| Crystal | Space group | Theory | Remark | Result | experiment |
|---|---|---|---|---|---|
| B20 CoSi | P2₁3, cubic | rev-vdW-DF2 in VASP | - | energy of formation -0.59 eV/atom | formation enthalpy = -100 kJ/mol (298 K) |
| rutile VO₂ | P4₂/mnm, tetragonal | optB88-vdW//rev-vdW-DF2 | not checked against measurements; has imaginary modes; open d shells are described poorly without a U | energy of formation -2.61 eV/atom | formation enthalpy = -713 kJ/mol, or -2.46 eV/atom (tetragonal) |
| RuP | Pnma, orthorhombic | optB88-vdW//rev-vdW-DF2 | not checked against measurements; has imaginary modes | energy of formation (from solid Ru and black phosphorus) -0.50 eV/atom | - |
| beta-brass (CuZn) | Pm-3m | r2SCAN+rVV10//rev-vdW-DF2 | not checked against measurements; has imaginary modes | energy of formation -0.11 eV/atom | formation enthalpy = -23.45 kJ/mol (β′, 298 K) |
| c-Hf₃N₄ | - | rev-vdW-DF2 | not checked against measurements | energy of formation -1.72 eV/atom | - |
| B2 NiAl | Pm-3m | rev-vdW-DF2 in VASP | - | energy of formation -0.66 eV/atom | formation enthalpy = -0.687 eV per atom (give or take 0.018, at room temperature, by solution calorimetry) |
| RuAl | Pm-3m, cubic | r²SCAN | - | energy of formation -0.72 eV/atom | formation enthalpy = -124 kJ/mol, or -0.643 eV per atom (give or take 0.017, by direct synthesis calorimetry) |
| tetragonal WSi₂ | I4/mmm, tetragonal | r2SCAN+rVV10//rev-vdW-DF2 in VASP | - | energy of formation -0.32 eV/atom | formation enthalpy = -92 kJ/mol (MoSi2-type, C11b, 298 K) |
| TaN | P-62m, hexagonal | r²SCAN | - | energy of formation -1.33 eV/atom | TaN (phase not stated): formation enthalpy = -58.2 kcal/mol, or -1.26 eV/atom (298 K) |
| TaI₅ | Pnma, orthorhombic | optB88-vdW//rev-vdW-DF2 | not checked against measurements | energy of formation (from solid Ta and I₂ gas) -0.85 eV/atom | - |
| rock-salt NbC | Fm-3m, cubic | r2SCAN+rVV10//rev-vdW-DF2 | not checked against measurements | energy of formation -0.67 eV/atom | formation enthalpy = -33 kcal/mol, or -0.716 eV/atom (NaCl type, 298 K) |
| Ir₂Si | Pnma, orthorhombic | r2SCAN+rVV10//rev-vdW-DF2 | - | energy of formation -0.49 eV/atom | - |
| W₂N | I4₁/amd, tetragonal | PBEsol on r2SCAN geometries | - | energy of formation -0.22 eV/atom | W2N (Fm-3m): formation enthalpy = -71 kJ/mol (298 K) |
| WOF₄ | I4, tetragonal | r2SCAN+rVV10//rev-vdW-DF2 | not checked against measurements; has imaginary modes | energy of formation (from solid W and O₂ gas and F₂ gas) -2.81 eV/atom | - |
| L10 PtZn | P4/mmm, tetragonal | r2SCAN+rVV10//rev-vdW-DF2 | not checked against measurements | energy of formation -0.63 eV/atom | - |
| gamma-Nb₄N₃ | - | RPBE//rev-vdW-DF2 | not checked against measurements | energy of formation -0.84 eV/atom | - |
| Mo₄P₃ | Pnma, orthorhombic | rev-vdW-DF2 | not checked against measurements | energy of formation (from solid Mo and black phosphorus) -0.57 eV/atom | - |
| VO₃ | C2/m, monoclinic | r2SCAN+rVV10//rev-vdW-DF2 | not checked against measurements; has imaginary modes; open d shells are described poorly without a U | energy of formation -2.15 eV/atom | - |
| W₂C | P-31m, trigonal | r2SCAN+rVV10 on rescaled r2SCAN geometries | - | energy of formation -0.01 eV/atom | W2C (P-3m1): formation enthalpy = -26.4 kJ/mol (298 K) |
| CsCl-type RuSi | - | optB88-vdW//rev-vdW-DF2 in VASP | - | energy of formation -0.48 eV/atom | RuSi (phase not stated): formation enthalpy = -67 kJ/mol, or -0.347 eV/atom (298 K) |
| CoO | R3m, rhombohedral | r2SCAN+rVV10//rev-vdW-DF2 | not checked against measurements; has imaginary modes; open d shells are described poorly without a U | energy of formation -1.17 eV/atom | CoO (Fm-3m): formation enthalpy = -237.9 kJ/mol, or -1.233 eV/atom |
| Zn3N2 | Ia-3 | rev-vdW-DF2 | not checked against measurements | energy of formation 0.04 eV/atom | formation enthalpy = -43.5 kJ/mol, or -0.09017 eV/atom (powder, high-temperature oxide melt drop solution calorimetry) |
| ZnI₂ | I4₁/acd, tetragonal | rev-vdW-DF2 | not checked against measurements | energy of formation (from solid Zn and I₂ gas) -0.85 eV/atom | - |
| Hf2Si | I4/mcm | RPBE//rev-vdW-DF2 | - | energy of formation -0.72 eV/atom | formation enthalpy = -190 kJ/mol (298 K) |